FeNbSe4 (Cm), +1% biaxial strain in the (100) plane, other dimensions held by PBE+rVV10L -> density of states at the Fermi level 0.322 states/eV per atom
CuInOTe (Pmm2), at 0.5 GPa by PET-OMAD-S (machine-learned potential) -> volume 20.2 Å³/atom
CsSb2Se4 (P-1), +1% biaxial strain in the (001) plane by HSEsol -> calculated smallest direct gap 1.780 eV
cubic CTi, +1% uniaxial strain along [001] by GFN1-xTB (tight binding) -> volume 9.8 Å³/atom; vs experimental value: unstrained CTi (Fm-3m): volume 10.13 Å³/atom (diffraction)
ordered Ta0.5Nb0.5N (P3m1) by DFT-PBE -> density of states within about 0.2 eV of the Fermi level 0.255 states/eV per atom, mean Fermi velocity 3.249 10⁵ m/s
RuCo (P3m1) by DFT-PBEsol -> density of states within about 0.4 eV of the Fermi level 1.163 states/eV per atom, spin polarisation near the Fermi level -3.86 %, largest spin moment on one atom 1.390 μB
ordered Hf0.25Ti0.75N (Pm-3m) by SevenNet-l3i5 (machine-learned potential) -> energy of formation -1.75 eV/atom
ZnGaAl (R-3m) by DFT-PBEsol -> density 5.080 g/cm³, mean distance to the nearest neighbour 2.568 Å, lattice constant a 4.216 Å, lattice constant c 20.65 Å, mean distance from the Zn site to its 8 nearest neighbours 2.582 Å
Se3W (Pm-3m) by AM05 -> volume 29.2 Å³/atom
AsGaInN (R3m), at 2 GPa by rVV10 -> volume 18.6 Å³/atom
AlB2N2P (Cm), on the lattice of GaB2N2P by PW91 -> mean electron mass 0.73 m_e
C3GeSi2 (P3m1) by MS2 -> density of states within about 0.2 eV of the Fermi level 0.230 states/eV per atom